Calculated properties

Within r²SCAN, In₂ZnLa₃ [No. 123] is found to have a lattice constant a of 3.834 Å, a lattice constant c of 12.02 Å, a density of 6.687 g/cm³, a mean distance to the nearest neighbour of 3.340 Å and a shortest distance between two atoms of 3.246 Å.
The (11-20) surface of CsRbAuCl [R3m] (7.2 Å film) was studied in r²SCAN+D3(BJ), where its calculated smallest direct gap equals 3.187 eV.
Within HSE, V_Mo[0] (next to 10 Mo and 4 Ta) in Mo₂Ta [No. 123] (24-atom cell) is found to have a density of states within about 0.4 eV of the Fermi level of 0.559 states/eV per atom.
V_Te[0] in AlGaCu₂Te₄ [No. 121] (32-atom cell) was studied in PBE0, where its calculated widest gap near the Fermi level equals 1.669 eV and its calculated gap between filled and empty levels equals 1.669 eV. When AlGaCu2Te4 (alloy, I-42d) is measured, the band gap is 1.45 eV (nanostructure).
The (100) face of LaCN₂F [No. 63] (7.7 Å film) was studied in HSE, where its calculated smallest direct gap equals 4.564 eV.
Au_Pd (next to 3 Al and 8 Mg) in AlGaPd₂Mg₄ [No. 187] (1 in 8) was studied in r²SCAN+SOC (remark: doubtful), where its density of states within about 0.4 eV of the Fermi level equals 0.237 states/eV per atom.
Within r²SCAN, Mn₃V₆TiZr₂ [No. 71] is found to have a volume of 14 Å³ per atom.
Within HSE, Ca2V2O7 [C2/m] is found to have a mean distance from Ca to its 6 nearest neighbours of 2.372 Å.